Computed values

m-O$_{2}$Zr, at p = 8 GPa / HSE06@PBE / calculated E$_{g}$: 6.01 eV; vs experiment: O2Zr (P21/c) at ambient pressure: band gap 5.5 eV
Cl$_{4}$K$_{2}$Pd (P4/mmm, No. 123), (100) biaxial strain, ε$_{∥}$ = +3.6%, ε$_{⊥}$ = 0 / hybrid DFT (HSE06) / calculated E$_{g}$: 2.81 eV; vs experiment: unstrained Cl4K2Pd (P4/mmm): optical gap 1.83 eV (single crystal, 8 K, optical absorption)
LaYAl2O6 (I-42m), +1.6% biaxial strain in the (001) plane / HSE06@PBE / calculated E$_{g}$: 5.57 eV
GeO$_{4}$Sn$_{3}$, 2D form / HSE06@PBE / calculated E$_{g}$: 3.72 eV
O$_{6}$Pb$_{2}$TiZr (P4/mmm, No. 123) / hybrid DFT (HSE06) / calculated E$_{g}$: 2.88 eV
HfPtS$_{4}$ (P2/m, No. 10), under biaxial strain of -2.4% in the (100) plane / hybrid DFT (HSE06) / calculated E$_{g}$: 1.32 eV
Be$_{2}$GeLi$_{2}$S (P4mm, No. 99) / GW (G0W0@LDA) / calculated E$_{g}$: 0.95 eV
O$_{4}$ScTa (P2$_{1}$/c, No. 14), keeping the YTaO$_{4}$ lattice / hybrid DFT (HSE06) / calculated E$_{g}$: 3.96 eV
Ca$_{2}$O$_{6}$RuZr (P4/mmm, No. 123), keeping the Sr$_{2}$ZrRuO$_{6}$ lattice / DFT (PBEsol) / calculated E$_{g}$: 0.00 eV
TcN (P63/mmc), +2.4% biaxial strain in the (0001) plane / SCAN / calculated E$_{g}$: 0.00 eV
HfNbTi2O8 (Cmm2, #35), at 2.5 GPa / optB88-vdW / calculated E$_{g}$: 0.00 eV
CuNi$_{2}$O$_{4}$ (Fd-3m, No. 227), under biaxial strain of +1.6% in the (001) plane / PW91 / calculated E$_{g}$: 0.00 eV
GeSi$_{2}$Sn (Pm, No. 6), (010) biaxial strain, ε$_{∥}$ = +4.5%, ε$_{⊥}$ = 0 / WC / calculated E$_{g}$: 0.00 eV
HfSSe (R3m, No. 160), under uniaxial strain of +1.2% in the [1-100] direction / HSE06@PBE / calculated E$_{g}$: 1.04 eV
Br$_{6}$CsLi$_{4}$Rb (C2/m, No. 12) / HSE06@PBE / calculated E$_{g}$: 5.25 eV
BGa$_{2}$N$_{4}$Sb (P-6m2, No. 187), keeping the Ga$_{2}$AlBN$_{4}$ lattice / DFT (PBEsol) / calculated E$_{g}$: 0.00 eV
ZrTiC2 (Pmmn) / SCAN / calculated E$_{g}$: 0.00 eV
InLa$_{2}$ (P6$_{3}$/mmc, No. 194), under biaxial strain of +3% in the (0001) plane / rSCAN / calculated E$_{g}$: 0.00 eV
CoSSb (P2$_{1}$3, No. 198) / PBE0 (remark: doubtful: the step to a band edge, which was taken from another method's bands, may not hold here) / calculated E$_{g}$: 2.14 eV; vs experiment: CoSSb (Pbca): band gap 0.62 eV (single crystal, 10 K, absorption edge in optical conductivity)
alpha-quartz O$_{2}$Si, under uniaxial strain of -3.6% in the [0001] direction, other dimensions fixed / DFT (PBE) / calculated E$_{g}$: 5.73 eV; vs experiment: unstrained O2Si (α-quartz, P3121): band gap 8.9 eV
In4Te2SeS (Cm), -2.25% biaxial strain in the (100) plane, other dimensions held / DFT (LDA) / calculated E$_{g}$: 0.35 eV
chalcopyrite AgGaSe$_{2}$ (I-42d, No. 122), under biaxial strain of -2.4% in the (001) plane / DFT (PBEsol) / calculated E$_{g}$: 0.27 eV; vs experiment: unstrained AgGaSe2 (chalcopyrite, I-42d): band gap 1.85 eV
Bi$_{2}$F$_{8}$InTl (Cm, No. 8), under uniaxial strain of +0.5% in the [100] direction / DFT (PBE) / calculated E$_{g}$: 3.34 eV
forsterite (Mg$_{2}$O$_{4}$Si) / DFT (PBE) / calculated E$_{g}$: 4.66 eV; vs experiment: band gap 8.8 eV (forsterite, 298 K, approximate value)
Al$_{2}$C$_{4}$TaTi$_{5}$ (P3m1, No. 156), under biaxial strain of +2.4% in the (0001) plane / revTPSS / calculated E$_{g}$: 0.00 eV
Mo2SSe2Te (Pm), -3% uniaxial strain along [010], other dimensions held / HSE06@PBE / calculated E$_{g}$: 1.12 eV
PbSi$_{2}$ (C2/m, No. 12) / DFT (PBE) / calculated E$_{g}$: 0.00 eV
cassiterite (O$_{2}$Sn) / HSEsol / calculated E$_{g}$: 2.64 eV; vs experiment: band gap 3.59 eV (rutile)
trigonal Se, under uniaxial strain of -1.5% in the [11-20] direction / r2SCAN+D3(BJ) / calculated E$_{g}$: 1.06 eV; vs experiment: unstrained Se (P3121): band gap 1.79 eV
MoO$_{6}$W (Pm, No. 6), under biaxial strain of +2% in the (001) plane / GW (G0W0@PBE) / calculated E$_{g}$: 3.11 eV
zinc-blende SZn (F-43m, No. 216) / DFT (LDA) / calculated E$_{g}$: 2.37 eV; vs experiment: band gap 3.7 eV (295 K, optical transmission)
As$_{4}$Cl$_{3}$P$_{3}$ (Pc, No. 7), (001) biaxial strain, ε$_{∥}$ = +2.25%, ε$_{⊥}$ = 0 / HSE06@PBE / calculated E$_{g}$: 1.22 eV